DFT results

crystal & space group & system & expt. & method & remark & result \\
\hline
Ga4P3Sb & P3m1 & - & - & DFT-r2SCAN & - & unit cell dimension a 3.961 Å; length of lattice vector c 13.10 Å; volumetric mass density 4.604 g/cc; ⟨d$_{NN}$⟩ 2.394 Å \\
KLiGa2S4 & I-4 & - & - & DFT-PBEsol & - & stiffness matrix element C13 26.51 GPa; stiffness matrix element C33 28.44 GPa; stiffness matrix element C44 18.87 GPa; Poisson's ratio (Voigt–Reuss–Hill average) 0.314; polycrystalline P-wave velocity 4.204 km s⁻¹; transverse elastic wave velocity in the polycrystal 2.190 km s⁻¹ \\
InAsSb2Se2Te4 & Pm & - & - & rVV10 & - & formation energy per atom -0.14 eV atom⁻¹ \\
La$_2$AuAl$_7$ & #115 & - & - & MACE-MPA-0 (machine-learned potential) & without LO-TO splitting & highest-frequency Γ mode without LO–TO splitting 371 1/cm \\
Ga$_2$S$_2$Te & #9 & uniaxial [100] strain of +1.5% & - & DFT-r2SCAN & without LO-TO splitting & highest-frequency Γ mode without LO–TO splitting 386 1/cm \\
zinc-blende SrO & F-43m & - & SrO (Fm-3m): thermal conductivity 10 W/(m K) (300 K) & DFT-r2SCAN & - & directionally averaged lattice thermal conductivity κ$_L$ at 300 K 23.98 W/m·K; average lattice thermal conductivity of the isotopically pure crystal at 300 K 24.15 W/m·K \\
BaMgAg2 & R-3m & - & - & PET-OMat-S (machine-learned potential) & - & formation energy per atom -0.27 eV atom⁻¹ \\
La$_2$S$_3$ & #15 & - & La2S3 (Pnma): volume 25.78 Å³/atom (diffraction) & optB88-vdW & - & atomic volume 31.3 Å3/atom \\
Ga2AlBN4 & P-42m & - & - & PBEsol+D3 & - & harmonic average of the effective mass of holes over crystal directions 0.602 m_e; G$_{Hill}$ 136.5 GPa; polycrystalline Young's modulus (Hill) 344.2 GPa; stiffness matrix element C11 365.2 GPa; stiffness matrix element C12 174.8 GPa \\
AgBi3S6 & P-1 & +1.6% uniaxial strain along [010], other dimensions held & - & DFT-r2SCAN & - & energy difference ΔE with respect to the unstrained lattice 2.200 meV per atom; uniaxial stress (tension positive) 1.768 GPa \\
Sr$_2$SnI$_6$ & #12 & - & - & r2SCAN+D3(BJ) & without LO-TO splitting & highest-frequency Γ mode without LO–TO splitting 146 1/cm \\
CuAl$_3$P$_2$Se$_2$ & #115 & +1% isotropic strain within the (001) plane & - & AM05 & doubtful & relative permittivity ε$_r$ (electronic contribution, averaged over directions) 8.138; directionally averaged long-wavelength refractive index 2.853 \\
Hf$_2$SnSTe$_3$Se$_2$ & #1 & - & - & rev-vdW-DF2 & - & DOS within ~0.4 eV of E$_F$ 0.287 states/eV per atom \\
InTe & #225 & - & volume 29.22 Å³/atom (diffraction) & SCAN & - & atomic volume 30.0 Å3/atom \\
IrRh$_2$Zn & #65 & - & - & DFT-HSE06 & - & calculated E$_g$ 0.00 eV \\
HfSeTe & #156 & at 1.5 GPa & - & r2SCAN+D3(BJ) & - & atomic volume 26.6 Å3/atom \\
W$_2$SiGe$_3$ & #38 & - & - & DFT-r2SCAN & - & atomic volume 14.6 Å3/atom \\
RbKLi2Se2 & P4mm & +1.5% biaxial strain in the (110) plane & - & r2SCAN+D3(BJ) & - & calculated smallest direct gap 3.065 eV \\
NbMo$_5$PtCu & #25 & - & - & DFT-HSE06 & - & calculated E$_g$ 0.00 eV \\
TeSe$_2$ & #5 & uniaxial [010] strain of -1% & - & HSE06+D3 & without LO-TO splitting & highest-frequency Γ mode without LO–TO splitting 238 1/cm \\
FePSe & Pmn21 & - & - & DFT (LDA) & - & DOS within ~0.2 eV of E$_F$ 0.502 states/eV per atom; spin polarization around the Fermi energy -62.24 %; maximum site-projected spin moment 0.695 μB \\
InGaAl2Sb2As2 & Cm & - & - & DFT-HSE06 & - & atomic volume 22.0 Å3/atom \\
Be$_2$SSe & #122 & - & - & DFT-r2SCAN & - & formation energy per atom -1.07 eV atom⁻¹ \\
LiSrSb & #187 & - & - & SevenNet-l3i5 (machine-learned potential) & - & stiffness matrix element C44 12.94 GPa; Poisson's ratio (Voigt–Reuss–Hill average) 0.289; polycrystalline P-wave velocity 3.673 km s⁻¹; transverse elastic wave velocity in the polycrystal 2.001 km s⁻¹; θ$_D$^el 215.5 K \\
NaSrP & #166 & - & - & PET-OMat-S (machine-learned potential) & - & incompressibility 31 GPa \\
Zr4In3 & P6/mmm & - & - & WC & - & calculated E$_g$ 0.00 eV \\
TaRu$_2$Al$_3$ & #99 & - & - & DFT-HSE06 & - & DOS within ~0.2 eV of E$_F$ 0.254 states/eV per atom \\
Y$_2$Ni$_2$Te & #187 & -1% isotropic strain within the (0001) plane & - & DFT-HSE06 & without LO-TO splitting & highest-frequency Γ mode without LO–TO splitting 246 1/cm \\
CaAlF$_6$ & #225 & - & - & DFT-PBEsol & - & DOS within ~0.2 eV of E$_F$ 1.377 states/eV per atom; G$_{Hill}$ 20.00 GPa; polycrystalline Young's modulus (Hill) 53.99 GPa; stiffness matrix element C11 145.0 GPa; stiffness matrix element C12 17.33 GPa; stiffness matrix element C44 6.70 GPa \\
BaScPd2Ga2 & P-3m1 & - & - & DFT-r2SCAN & doubtful & c-axis Drude plasma frequency 2.263 eV \\
CsRbLi$_2$Zn$_2$O$_4$ & #21 & - & - & DFT-PBEsol & - & atomic volume 14.4 Å3/atom \\
Zr$_2$GaP & #63 & - & - & DFT-PBEsol & without LO-TO splitting & highest-frequency Γ mode without LO–TO splitting 406 1/cm \\